Compound  Symmetry  measured  Theory  Volume [Å^3/atom]
MoNi12Sb3  P4/mmm  -  r2SCAN meta-GGA  12
orthorhombic Co3Ir3Ta2  Pmmm, #47  -  r2SCAN meta-GGA  14
monoclinic BeBr4In2  P21/m, #11  -  r2SCAN+rVV10  30
monoclinic CeP6Pa2Pu3  C2/m, #12  -  r2SCAN meta-GGA  23
monoclinic C12H13NO3  P21, #4  -  r2SCAN+rVV10  9
orthorhombic C8H8Cl2N4Zn  Ccce, #68  volume = 11.93 Å³/atom (200 K, diffraction)  r2SCAN+rVV10  12
tetragonal Bi2PdRuZr2  I-42d, #122  -  r2SCAN meta-GGA  22
Mn8O21  P-1  -  r2SCAN+U  13
Ru5GaAl6  Immm  -  r2SCAN meta-GGA  13
orthorhombic IrPt5  Cmmm, #65  -  r2SCAN meta-GGA  15
cubic AgCo4Se8Zn  F-43m, #216  -  r2SCAN meta-GGA  19
orthorhombic AuGeLa4  Pnma, #62  -  r2SCAN meta-GGA  30
tetragonal Cu4Zn  I4/m, #87  -  r2SCAN meta-GGA  12
monoclinic Au3Pd4Ta  C2/m, #12  -  r2SCAN meta-GGA  16
orthorhombic CuHfNaSe2Te  Cmcm, #63  -  r2SCAN meta-GGA  24
hexagonal C3PZr4  P63/mmc, #194  -  r2SCAN meta-GGA  14